{"formula": "Ti2AlC MAX phase", "sg": "P63/mmc", "xc": "HSE06+D3", "elastic constant C33 [GPa]": 340, "elastic constant C44 [GPa]": 143, "elastic constant C66 [GPa]": 149}
{"formula": "Nb2AlC MAX phase", "xc": "rVV10", "elastic constant C33 [GPa]": 291, "elastic constant C44 [GPa]": 138, "elastic constant C66 [GPa]": 104}
{"formula": "rock-salt TaC", "sg": "Fm-3m", "xc": "rev-vdW-DF2", "elastic constant C33 [GPa]": 753, "elastic constant C44 [GPa]": 178, "elastic constant C66 [GPa]": 178, "observed": "C44 = 153 GPa (B1, single crystal, ultrasonics)"}
{"formula": "rock-salt strontium monoxide", "sg": "Fm-3m, No. 225", "xc": "GGA-PBEsol", "elastic constant C33 [GPa]": 184, "elastic constant C44 [GPa]": 54.8, "elastic constant C66 [GPa]": 54.8, "observed": "C44 = 59 GPa (cubic, single crystal, 300 K)"}
{"formula": "rock-salt lithium iodide", "xc": "AM05", "elastic constant C33 [GPa]": 34.7, "elastic constant C44 [GPa]": 14.2, "elastic constant C66 [GPa]": 14.2, "observed": "C44 = 14.07 GPa (NaCl type, single crystal, 295 K)"}
{"formula": "rock-salt rubidium bromide", "sg": "Fm-3m, No. 225", "xc": "DFT-LDA", "elastic constant C33 [GPa]": 46.1, "elastic constant C44 [GPa]": 3.8, "elastic constant C66 [GPa]": 3.8, "observed": "C44 = 3.83 GPa (rocksalt)"}
{"formula": "lithium hydride", "sg": "Fm-3m, No. 225", "xc": "AM05", "elastic constant C33 [GPa]": 86.1, "elastic constant C44 [GPa]": 47.1, "elastic constant C66 [GPa]": 47.1, "observed": "C44 = 42.4 GPa (single crystal, ultrasonic sound velocity)"}
{"formula": "hcp holmium", "xc": "r2SCAN+D4", "elastic constant C33 [GPa]": 88.8, "elastic constant C44 [GPa]": 29.7, "elastic constant C66 [GPa]": 29.0, "observed": "C33 = 79.6 GPa (single crystal), C44 = 26.1 GPa (hcp, 300 K)"}
{"formula": "galena (lead monosulfide)", "xc": "B3LYP", "elastic constant C33 [GPa]": 117, "elastic constant C44 [GPa]": 22.6, "elastic constant C66 [GPa]": 22.6, "observed": "C44 = 23 GPa (300 K)"}
{"formula": "cubic Laves phase ZrMo2", "xc": "r2SCAN+D4", "elastic constant C33 [GPa]": 269, "elastic constant C44 [GPa]": 67.4, "elastic constant C66 [GPa]": 67.4}
{"formula": "sodium nitrite", "sg": "Imm2, No. 44", "xc": "BLYP", "elastic constant C33 [GPa]": 52.6, "elastic constant C44 [GPa]": 10.9, "elastic constant C66 [GPa]": 10.3}
{"formula": "alpha-aluminum(III) oxide", "xc": "r2SCAN+D3", "elastic constant C33 [GPa]": 511, "elastic constant C44 [GPa]": 155, "elastic constant C66 [GPa]": 171, "observed": "C33 = 499.11 GPa (trigonal, single crystal, 300 K), C44 = 147 GPa (sapphire, single crystal), C66 = 167 GPa (trigonal, single crystal)"}
{"formula": "spinel manganous ferrite", "sg": "Fd-3m, No. 227", "xc": "r2SCAN+U", "elastic constant C33 [GPa]": 229, "elastic constant C44 [GPa]": 84.8, "elastic constant C66 [GPa]": 84.8}
{"formula": "half-Heusler ZrCoSb", "xc": "PBE0", "elastic constant C33 [GPa]": 310, "elastic constant C44 [GPa]": 78.2, "elastic constant C66 [GPa]": 78.2}
{"formula": "rock-salt strontium monotelluride", "sg": "Fm-3m, No. 225", "xc": "RPBE", "elastic constant C33 [GPa]": 64.6, "elastic constant C44 [GPa]": 14.6, "elastic constant C66 [GPa]": 14.6}
{"formula": "indium monophosphide", "xc": "rVV10", "elastic constant C33 [GPa]": 84.4, "elastic constant C44 [GPa]": 39.4, "elastic constant C66 [GPa]": 39.4, "observed": "C44 = 46 GPa (cubic ZnS structure)"}